formula & space group & case & method & remark & result & experiment \\
\hline
delta′-NbN & - & - & PBEsol & - & density of electronic states g(E) within roughly 0.2 eV on either side of the Fermi level 0.200 states/eV per atom; mean carrier speed at the Fermi energy 4.770 10⁵ m/s; orientationally averaged unscreened plasma frequency 3.474 eV; unscreened plasma energy in the basal plane 3.245 eV; Drude ħω_p (c-axis component) 3.892 eV; ρ$_{0λ}$ averaged over transport directions 20.70 10⁻¹⁶ Ω m² & NbN (Fm-3m): plasma energy = 8.89 eV (film, Drude-Lorentz fit to a published dielectric function), plasma energy = 9.15 eV (film, Drude-Lorentz fit to a published dielectric function) \\
TiNi$_2$Sn & Fm-3m, #225 & under an applied pressure of 4 GPa & PBEsol & - & density of electronic states g(E) within roughly 0.2 eV on either side of the Fermi level 0.635 states/eV per atom; mean carrier speed at the Fermi energy 3.154 10⁵ m/s; G$_H$ 46.60 GPa; modulus of elasticity (Hill average) 129.4 GPa; c$_{11}$ 215.8 GPa; c$_{12}$ 180.9 GPa & - \\
NbB$_2$ & P6/mmm, #191 & lattice fixed to that of MoB$_2$ & PBEsol & - & density of electronic states g(E) within roughly 0.2 eV on either side of the Fermi level 0.316 states/eV per atom; mean carrier speed at the Fermi energy 8.802 10⁵ m/s & - \\
B20 PtAl & P213 & - & PBE & doubtful & density of electronic states g(E) within roughly 0.2 eV on either side of the Fermi level 0.182 states/eV per atom & - \\
HfRuNiSi$_2$ & I-4m2, #119 & - & r2SCAN & - & density of electronic states g(E) within roughly 0.2 eV on either side of the Fermi level 0.413 states/eV per atom; G$_H$ 100.2 GPa; modulus of elasticity (Hill average) 258.0 GPa; c$_{11}$ 304.5 GPa; c$_{12}$ 152.0 GPa; c$_{13}$ 139.4 GPa & - \\
Ta & Im-3m & at 3 GPa & PBEsol & - & density of electronic states g(E) within roughly 0.2 eV on either side of the Fermi level 1.286 states/eV per atom; mean carrier speed at the Fermi energy 6.225 10⁵ m/s; orientationally averaged unscreened plasma frequency 9.225 eV; ρ$_{0λ}$ averaged over transport directions 4.078 10⁻¹⁶ Ω m² & Ta (Im-3m) at ambient pressure: plasma energy = 7.2 eV (295 K, Drude fit) \\
CsCl-type ScRu & - & - & PBE & - & density of electronic states g(E) within roughly 0.2 eV on either side of the Fermi level 0.935 states/eV per atom; mean carrier speed at the Fermi energy 5.156 10⁵ m/s & - \\
NiAl & P4/mmm, #123 & lattice fixed to that of TiAl & vdW-DF & - & density of electronic states g(E) within roughly 0.2 eV on either side of the Fermi level 0.703 states/eV per atom; mean carrier speed at the Fermi energy 4.388 10⁵ m/s; maximum spin magnetic moment on a single atom 0.000 Bohr magnetons & - \\
VC$_2$ & P6/mmm, #191 & lattice fixed to that of VB$_2$ & PBE & - & density of electronic states g(E) within roughly 0.2 eV on either side of the Fermi level 0.714 states/eV per atom; mean carrier speed at the Fermi energy 5.281 10⁵ m/s; maximum spin magnetic moment on a single atom 0.000 Bohr magnetons & - \\
rock-salt LaTe & Fm-3m, #225 & under biaxial strain of -3% in the (111) plane & WC & - & density of electronic states g(E) within roughly 0.2 eV on either side of the Fermi level 0.636 states/eV per atom; mean carrier speed at the Fermi energy 6.685 10⁵ m/s & - \\
Ni$_3$Pb$_2$O$_2$ & R-3m, #166 & - & PBEsol & - & density of electronic states g(E) within roughly 0.2 eV on either side of the Fermi level 0.426 states/eV per atom; G$_H$ 29.48 GPa; modulus of elasticity (Hill average) 76.02 GPa; c$_{11}$ 119.8 GPa; c$_{12}$ 66.80 GPa; c$_{13}$ 32.62 GPa & - \\
D022 VAl$_3$ & - & ε_[110] = +1.5%, uniaxial & r2SCAN+D3(BJ)-ATM & doubtful & density of electronic states g(E) within roughly 0.2 eV on either side of the Fermi level 0.159 states/eV per atom & - \\
Ti & Fm-3m & -0.8% biaxial strain in the (111) plane & optB86b-vdW & - & density of electronic states g(E) within roughly 0.2 eV on either side of the Fermi level 1.664 states/eV per atom; mean carrier speed at the Fermi energy 3.548 10⁵ m/s; orientationally averaged unscreened plasma frequency 6.050 eV; unscreened plasma energy in the basal plane 6.036 eV; Drude ħω_p (c-axis component) 6.077 eV; ρ$_{0λ}$ averaged over transport directions 5.221 10⁻¹⁶ Ω m² & unstrained Ti (P63/mmc): plasma energy = 2.52 eV (Drude fit by eye to infrared optical constants) \\
MgLa & Pm-3m, #221 & lattice fixed to that of MgY & LDA & - & density of electronic states g(E) within roughly 0.2 eV on either side of the Fermi level 0.867 states/eV per atom; mean carrier speed at the Fermi energy 4.712 10⁵ m/s; orientationally averaged unscreened plasma frequency 4.845 eV; ρ$_{0λ}$ averaged over transport directions 11.24 10⁻¹⁶ Ω m² & - \\
Si-II & - & - & rSCAN & - & density of electronic states g(E) within roughly 0.2 eV on either side of the Fermi level 0.329 states/eV per atom; mean carrier speed at the Fermi energy 13.16 10⁵ m/s; energy with respect to the hexagonal diamond structure 413.2 meV per atom & - \\
bcc Mo & - & under biaxial strain of +1.6% in the (001) plane & LDA & - & density of electronic states g(E) within roughly 0.2 eV on either side of the Fermi level 0.641 states/eV per atom; mean carrier speed at the Fermi energy 7.772 10⁵ m/s; orientationally averaged unscreened plasma frequency 8.634 eV; unscreened plasma energy in the basal plane 8.579 eV; Drude ħω_p (c-axis component) 8.742 eV; ρ$_{0λ}$ averaged over transport directions 5.984 10⁻¹⁶ Ω m² & Mo (Im-3m): product of resistivity and mean free path = 6.2 10⁻¹⁶ Ω m² (film, 295 K, by Fuchs' model, Fuchs-Sondheimer fit of resistivity against thickness); unstrained Mo (Im-3m): plasma energy = 7.2 eV (295 K, Drude fit), plasma energy = 7.46 eV (by Drude fit to optical constants) \\
CuRu3Al2 & P-3m1 & on the lattice of NbRu3Al2 & optB88-vdW & - & density of electronic states g(E) within roughly 0.2 eV on either side of the Fermi level 1.259 states/eV per atom & - \\
gray tin (Sn) & - & under biaxial strain of -3% in the (001) plane & MS2 & - & density of electronic states g(E) within roughly 0.2 eV on either side of the Fermi level 0.047 states/eV per atom & - \\
AuIn2 & Fm-3m & - & PBE & - & density of electronic states g(E) within roughly 0.2 eV on either side of the Fermi level 0.350 states/eV per atom; mean carrier speed at the Fermi energy 11.69 10⁵ m/s & - \\
cubic Laves phase LaAl$_2$ & - & - & optB88-vdW & - & density of electronic states g(E) within roughly 0.2 eV on either side of the Fermi level 0.651 states/eV per atom & - \\
TiNbCN & P4/mmm, #123 & - & r2SCAN & - & density of electronic states g(E) within roughly 0.2 eV on either side of the Fermi level 0.357 states/eV per atom; mean carrier speed at the Fermi energy 7.749 10⁵ m/s; G$_H$ 200.0 GPa; modulus of elasticity (Hill average) 491.3 GPa; c$_{11}$ 549.6 GPa; c$_{12}$ 214.7 GPa & TiNbCN (alloy, Fm-3m): Young's modulus = 460 GPa (sound velocity) \\
CuWAl6 & P4/mmm & on the lattice of TiWAl6 & PBE & - & density of electronic states g(E) within roughly 0.2 eV on either side of the Fermi level 0.548 states/eV per atom & - \\
SrMg$_2$Si$_2$ & P-3m1, #164 & - & r2SCAN & - & density of electronic states g(E) within roughly 0.2 eV on either side of the Fermi level 0.907 states/eV per atom; c$_{11}$ 51.29 GPa; c$_{12}$ 43.44 GPa; c$_{13}$ 34.48 GPa; c$_{33}$ 57.47 GPa; c$_{44}$ 23.01 GPa & - \\
Hf$_2$TiC$_2$N & P3m1, #156 & - & LDA & - & density of electronic states g(E) within roughly 0.2 eV on either side of the Fermi level 0.216 states/eV per atom & - \\